Pd4CoNiIn6 (space group I4/mmm) by r²SCAN → enthalpy of formation -0.37 eV per atom
rhombohedral GdOH (space group #166), +3% biaxial strain in the (0001) plane by r²SCAN → theoretical bandgap energy 2.94 eV
orthorhombic Au₂Cu₃NiIn₂ (space group #38) by MS-PBEl (remark: doubtful: it includes the strain energy of another functional's geometry) → enthalpy of formation -0.06 eV per atom
rhombohedral LiCa₂AgCl₆ (space group #146), at 2 GPa by N12 (remark: doubtful) → hole effective mass m_h* harmonically averaged over directions 3.503 mₑ
MoSSe, two-dimensional (2D) nanosheet by r²SCAN → theoretical direct band gap 1.654 eV
rhombohedral Ga₃N₂P (space group #155) by HSE12s → average electron effective mass 0.27 mₑ
rhombohedral FrCrSe₂ (space group #166) by HSE06 → cell parameter a 3.923 Å, cell length c 24.42 Å, density 6.629 g/cm^3, mean nearest-neighbour distance 2.852 Å
hexagonal niobium(II) sulfide (NbS) (space group #187), -2% biaxial strain in the (10-10) plane by r²SCAN → V/N 15.3 Å3/atom [experiment: unstrained NbS (P-6m2): volume = 15.55 Å³/atom (diffraction)]
tetragonal NaBaCdSb (space group #129) by PBEsol → V/N 31.4 Å3/atom
Ta3NbCo8Ga4 (space group Pm-3m), spins alternating (110) planes by MS-B86bl → largest local magnetic moment (spin contribution) 0.989 μB
monoclinic Ca₂UAs₂O₁₀ (space group #12) by PBEsol → enthalpy of formation -2.29 eV per atom
triclinic ordered Ta₀.₂₅Nb₀.₇₅P₂ (space group #1), +2.4% biaxial strain in the (001) plane by r²SCAN → E_strained − E_unstrained 16.93 meV per atom, ⟨σ_∥⟩ (tension positive) 6.953 GPa